Ba3CoNb2O9 in P-3m1 by r2SCAN+U => net magnetic moment μ 0.0 Bohr magnetons per atom [observed: saturation moment per atom = 0.14 μB (powder, in a saturating field, 0.64 K, high-field VSM)]
Be1 Ca1 F6 Rb2 in Fm-3m by r2SCAN+rVV10 => net magnetic moment μ 0.0 Bohr magnetons per atom
Br4 Cr3 I3 Te1 in P3m1 by r2SCAN+rVV10 (remark: the magnetic order is undecided) => net magnetic moment μ 0.0 Bohr magnetons per atom
F2 Fe1 O3 Ru1 in P-1 by DFT-r2SCAN => net magnetic moment μ 0.3 Bohr magnetons per atom
C1 Pt1 Zr1 in F-43m by DFT-r2SCAN => net magnetic moment μ 0.0 Bohr magnetons per atom
CuBr (copper monobromide) in I4/m by rev-vdW-DF2 => net magnetic moment μ 0.0 Bohr magnetons per atom
Sc2O3 in C2/c by DFT-PBE => net magnetic moment μ 0.0 Bohr magnetons per atom
Al1 Bi1 Hf2 Pd2 in I-42d by DFT-r2SCAN => net magnetic moment μ 0.0 Bohr magnetons per atom
BiTeI (bismuth tellurium iodide) in Pnma by r2SCAN+D3 => net magnetic moment μ 0.0 Bohr magnetons per atom
Al2 As3 Ga3 Te3 in P31m by DFT-r2SCAN => net magnetic moment μ 0.0 Bohr magnetons per atom
Li2GaAlSe4 in I-4 by DFT-HSE06 => net magnetic moment μ 0.0 Bohr magnetons per atom
Cl3 N1 Y2 in P21/m by DFT-HSE06 => net magnetic moment μ 0.0 Bohr magnetons per atom